Simulation summary

Ag$_{16}$CdMg$_{7}$O$_{32}$ in I-4, tetragonal by HSE06 hybrid DFT → calculated band gap 2.28 eV
K2Li2SnTe4 in Fmm2 by HSE06 hybrid DFT → calculated band gap 1.71 eV
CN$_{2}$Na$_{2}$ in C2/m, monoclinic by evGW0 → calculated band gap 6.55 eV
GdNaO$_{2}$ in I4$_{1}$/amd, tetragonal by HSE06 hybrid DFT → calculated band gap 5.45 eV
Ruddlesden-Popper Ba$_{2}$O$_{4}$Sn in I4/mmm, tetragonal by r2SCANh → calculated band gap 4.37 eV
AsCu$_{3}$Se$_{4}$ in Pmn2$_{1}$, orthorhombic by r2SCAN meta-GGA → calculated band gap 0.00 eV [measured: AsCu3Se4 (I-42m): band gap = 0.88 eV (298 K)]
CeO$_{3}$Sr in Pnma, orthorhombic by HSE06 hybrid DFT → calculated band gap 4.29 eV
GeHg$_{2}$Se$_{4}$ in I-4, tetragonal by DD-RSH-CAM with spin-orbit coupling → calculated band gap 1.31 eV [measured: optical gap = 1.17 eV (at an unstated temperature, by diffuse reflectance)]
CoCu$_{2}$O$_{2}$Se$_{2}$Sr$_{2}$ in I4/mmm, tetragonal by HSE06 hybrid DFT → calculated band gap 2.32 eV
Al$_{2}$O$_{4}$Zn spinel in Fd-3m, cubic by r2SCANh → calculated band gap 5.79 eV
zircon-type O$_{4}$ScV in I4$_{1}$/amd, tetragonal by GW (G0W0 from r2SCAN) → calculated band gap 4.68 eV [measured: optical gap = 3.49 eV (77 K, lowest band of the luminescence excitation spectrum)]
In$_{3}$LaS$_{6}$ in P2$_{1}$/m, monoclinic, start: HSE06 by G0W0 from HSE06 with spin-orbit coupling → calculated band gap 2.14 eV
MgNaSb in P4/nmm, tetragonal by DD-r2SCANH with spin-orbit coupling → calculated band gap 1.80 eV
AgGeSiP3 in Cm, start: HSE06 by GW (G0W0 from HSE06) → calculated band gap 0.50 eV
Cl6 Li1 Rb2 Sb1 in Fm-3m, cubic by HSE06 hybrid DFT → calculated band gap 3.73 eV
GaLiMg$_{2}$S$_{4}$ in I-42m, tetragonal by HSE06 hybrid DFT → calculated band gap 4.41 eV